First-principles data

trigonal CoPtNiSi₆ (P3m1) by r²SCAN → V/N 13.7 Å³ per atom
monoclinic Cu₂HgGeS₃Se (Cm) by HSE → V/N 21.0 Å³ per atom
monoclinic Hf₆CN₅ (C2/m), -1.6% [010] uniaxial strain by MACE-MPA-0 (machine-learned potential) → V/N 11.7 Å³ per atom
antiperovskite Ca₃SnO, +1.5% [111] uniaxial strain by HSE → V/N 22.8 Å³ per atom; vs experiment: unstrained Ca3SnO (Pm-3m): volume = 22.59 Å³/atom (diffraction)
monoclinic LaWO₄ (C2/c) by MACE-MPA-0 (machine-learned potential) (remark: without LO-TO splitting) → highest Γ-point phonon frequency 671 cm⁻¹
Sr3SnS (Pm-3m) by LDA → K0 40 GPa
CsTlVF2Br4 (I-4m2) by HSE → mass density 4.321 g/cm³, average nearest-neighbour interatomic distance 2.518 Å, unit cell dimension a 7.701 Å, cell parameter along the c axis 9.665 Å, mean Tl-site bond distance (CN = 12) 3.733 Å
monoclinic In₃GaAl₂As₆ (Cm) by r2SCANh → calculated band gap 1.29 eV
Al3B3P4As2 (P3m1) by LDA → V/N 16.2 Å³ per atom
ScAuAg (I4mm) by GGA-PBEsol → density of electronic states g(E) within roughly 0.2 eV on either side of the Fermi level 0.366 states/eV per atom, Fermi velocity averaged over the Fermi surface 5.462 10⁵ m/s, G_Hill 48.00 GPa, aggregate Young's modulus Y (VRH) 127.2 GPa, second-order elastic constant C11 147.5 GPa, second-order elastic constant C12 118.5 GPa
rhombohedral Mg₅PbSSe₅ (R3), lattice parameters set to Mg₅HgSSe₅ values by GGA-PBEsol → me* 0.31 m_e
rock-salt HgS by GGA-PBEsol → K0 82 GPa; vs experiment: HgS (P3221): bulk modulus = 19.4 GPa (powder, high-pressure X-ray diffraction to 20 GPa)
tetragonal Ir₅CoAl₄ (P4/mmm), +1% biaxial strain parallel to (001) by GGA-PBEsol → V/N 13.3 Å³ per atom
tetragonal V₅Mo₃ (P4/mmm), -1.2% [001] uniaxial strain by CHGNet 0.3.0 (machine-learned potential) → E_strained − E_unstrained 0.784 meV atom⁻¹, σ (uniaxial, tension positive) -1.478 GPa
hexagonal BSe (P6₃/mmc) by rev-vdW-DF2 → aggregate compressional wave velocity VP 6.179 km/s, polycrystalline transverse sound velocity 3.853 km/s, Debye temperature ΘD from the average sound velocity 531.5 K
trigonal Sn₂MoSe₂Te₄ (P3m1) by OFR2 (remark: doubtful: it includes the strain energy of another functional's geometry) → formation energy from the elements -0.10 eV atom⁻¹
tetragonal UNiGa₅ (P4/mmm) by HSE (remark: not the ground state; doubtful) → highest spin magnetic moment among all atomic sites 1.859 Bohr magnetons
YNi4Si6 (I-42m) by MS0 → V/N 13.9 Å³ per atom
VHf2NbO8 (Cmm2) by r²SCAN → highest spin magnetic moment among all atomic sites 1.813 Bohr magnetons
PbGeSi4N8 (I-4), +4.5% shear strain between [100] and [001] by r²SCAN (remark: doubtful) → hole effective mass (harmonic mean over directions) 1.410 m_e
trigonal La₂GeBr₂ (P3̄m1), sheared by +2.25% between the [11̄00] and [112̄0] axes by r2SCAN+D3(BJ) (remark: doubtful) → me* 0.35 m_e
Ru3GaC (Pm-3m), on the lattice of Co3GaC by HSE → Hill-averaged Poisson ratio 0.310, aggregate compressional wave velocity VP 9.559 km/s, polycrystalline transverse sound velocity 5.015 km/s, Debye temperature ΘD from the average sound velocity 777.7 K
tetragonal Ta₃Bi₄ (I4/mmm) by MS2 → density of electronic states g(E) within roughly 0.2 eV on either side of the Fermi level 0.895 states/eV per atom
Pu2SOBr2 (P-4m2) by SevenNet-l3i5 (machine-learned potential) → formation energy from the elements -1.75 eV atom⁻¹
rhombohedral AsCl₃ (R3̄), under 1.5 GPa by HSE06+D3 → calculated minimum vertical band gap 4.803 eV
orthorhombic Mg₆Pd₂AlGa (Pmm2), -0.5% [010] uniaxial strain by HSE12s → density of electronic states g(E) within roughly 0.2 eV on either side of the Fermi level 0.316 states/eV per atom, σ (uniaxial, tension positive) -0.399 GPa
Nb7Cu (I4/mmm), +5.4% shear strain between [001] and [100] by HSE → calculated band gap 0.00 eV
orthorhombic Al₂STe₂ (Imm2) by TPSS → me* 0.36 m_e
orthorhombic SrMgSn₂Se₄ (Cmmm), +3% biaxial strain parallel to (100) by WC → reflectance at 589 nm 51.82 %, n(193 nm) 1.451, optical extinction coefficient at a wavelength of 193 nm 1.913
tetragonal TiPtNi₂Ge₂ (P4mm) by HSE → K0 179 GPa
tetragonal Ca₂LaInSi (I4mm), -1.5% biaxial strain parallel to (001) by HSE → calculated band gap 0.00 eV
orthorhombic Cu₂SnTe₃ (Imm2), +0.5% biaxial strain parallel to (010) by HISS (remark: doubtful) → calculated band gap 0.51 eV